Calculated properties

rev-vdW-DF2 run on GaAlNAs in P3m1, +1.5% uniaxial strain along [1-100] (remark: doubtful) finished: strain energy per atom = 1.122 meV/atom
DFT (LDA) run on Al2GaN3 in P3m1, #156, P3m1 order with 33% unlike pairs finished: crystal density = 4.346 g/cm³, mean nearest-neighbor separation = 1.892 Å, lattice parameter along the a axis = 3.114 Å, c-axis length = 15.08 Å
rigid-ion Morse (force field) run on SnGeO4 in Cmmm, #65, +3% biaxial strain in the (001) plane finished: V/N = 11.1 A^3/atom
GFN1-xTB (tight binding) run on CGeSi in Imma, #74 finished: V/N = 15.6 A^3/atom
MACE-MPA-0 (machine-learned potential) run on cubic hafnium oxide in Fm-3m, #225 finished: ΔE relative to Pbca = 64.93 meV/atom
PET-MAD-S 1.6 (machine-learned potential) run on Al4PSb2As in Pmm2, #25, at 4 GPa finished: V/N = 24.0 A^3/atom
bond-order (force field) run on zinc telluride, +0.5% biaxial strain in the (110) plane finished: V/N = 27.5 A^3/atom; vs measured: unstrained ZnTe (F-43m): volume = 28.08 Å³/atom (diffraction)
r²SCAN+D3(BJ) run on ZnSnO2 in P4mm, #99 finished: hole eff. mass (directional harmonic avg.) = 1.427 m0
DFT (r2SCAN) run on 14H-SiC in P3m1 finished: CBM effective mass = 0.46 m0; vs measured: SiC (alpha, wurtzite, P63mc): electron mass = 0.6 m_e (300 K)
DFT (LDA) run on V3Sb2Se3 in P-62m, #189, +1.2% uniaxial strain along [0001] finished: average DOS within approximately ±0.2 eV of the Fermi level = 0.810 states/eV per atom, spin polarization P close to the Fermi level = 54.60 %, largest single-site spin moment (m_max) = 1.442 μ_B
PBE+D3(BJ) run on GeSSe in P3m1, #156 finished: lowest zone-centre optic mode frequency (negative when imaginary) = 145.7 cm-1
DFT-PBE run on Ni2LaSi2 in I4/mmm, #139 finished: average DOS within approximately ±0.2 eV of the Fermi level = 0.753 states/eV per atom
rev-vdW-DF2 run on Pt3NiTe4 in R3m, -3.6% uniaxial strain along [11-20] finished: lattice parameter along the a axis = 3.965 Å, c-axis length = 40.23 Å, crystal density = 10.81 g/cm³, mean nearest-neighbor separation = 2.583 Å, minimum distance from Ni to its nearest neighbors = 2.497 Å, largest Ni–ligand distance in the first coordination shell = 2.601 Å
DFT-PBEsol run on AlGaPSb in R3m, #160, -3% biaxial strain in the (10-10) plane finished: lattice parameter along the a axis = 4.121 Å, c-axis length = 19.53 Å, crystal density = 4.443 g/cm³, mean nearest-neighbor separation = 2.401 Å, minimum distance from P to its nearest neighbors = 2.325 Å, largest P–ligand distance in the first coordination shell = 2.453 Å
WC run on Ru2RhNi in Pmmm finished: V/N = 12.9 A^3/atom
BLYP+D3 run on Mg3CdSe2Te2 in Pm, #6 finished: hole eff. mass (directional harmonic avg.) = 0.430 m0
PET-OMAD-S+D3(BJ) (machine-learned potential) run on InSbSe2Te in R3m, #160 finished: elastic stiffness coefficient c44 = 21.74 GPa, ν_H = 0.324
DFT (LDA) run on GaFeMnAs in P21, #4, +2.25% biaxial strain in the (010) plane finished: average DOS within approximately ±0.2 eV of the Fermi level = 0.692 states/eV per atom, spin polarization P close to the Fermi level = -54.41 %, largest single-site spin moment (m_max) = 2.167 μ_B, strain energy per atom = 11.27 meV/atom, direction-averaged in-plane stress σ_ip (positive for tension) = 5.996 GPa
DFT-PBEsol run on Ti2ZnMgO6 in Cm, #8 finished: CBM effective mass = 1.51 m0
DFT (r2SCAN) run on GeBi4Te7 in P-3m1, #164, at 3 GPa finished: hole eff. mass (directional harmonic avg.) = 0.037 m0
DFT-PBEsol run on SnHfS4, sheet finished: calculated E_g = 0.25 eV
SCAN run on HfSiC2 in P3m1, #156 finished: calculated direct gap E_g,dir = 1.617 eV
GW (G₀W₀@PBE) run on wurtzite magnesium oxide in P63mc, #186 finished: calculated direct gap E_g,dir = 5.768 eV; vs measured: MgO (Fm-3m): band gap = 7.8 eV (direct)
r²SCAN+rVV10 run on Rh6MoNb in P-6m2, #187 finished: calculated E_g = 0.00 eV
PW91 run on RuSi2 in Fm-3m, #225 finished: V/N = 15.4 A^3/atom
PW91 run on HfSn3Se8 in Pm-3m, at 8 GPa finished: average DOS within approximately ±0.4 eV of the Fermi level = 0.659 states/eV per atom
AM05 run on delta1-molybdenum mononitride finished: density of states at the Fermi level = 0.542 states/eV per atom, mean carrier speed at the Fermi energy = 6.360 10⁵ m/s
DFT-PBEsol run on Ni8PtFe3 in Pmmm, #47, +3% biaxial strain in the (001) plane, other dimensions held finished: mean nearest-neighbor separation = 2.514 Å, minimum distance from Pt to its nearest neighbors = 2.581 Å, largest Pt–ligand distance in the first coordination shell = 2.609 Å
optB88-vdW run on 1T-TiSe2 in P-3m1, at 6 GPa finished: average DOS within approximately ±0.2 eV of the Fermi level = 0.324 states/eV per atom, mean carrier speed at the Fermi energy = 4.077 10⁵ m/s
PBE+D3(BJ) run on ZrS2 in P-3m1 finished: calculated direct gap E_g,dir = 1.416 eV
DFT-PBEsol run on ZrVS4, sheet finished: average DOS within approximately ±0.2 eV of the Fermi level = 0.532 states/eV per atom, spin polarization P close to the Fermi level = 71.20 %, largest single-site spin moment (m_max) = 0.877 μ_B
DFT-PBE run on RuTiBa2O6 in Fm-3m, #225 finished: magnetization M = 0.20 μB per atom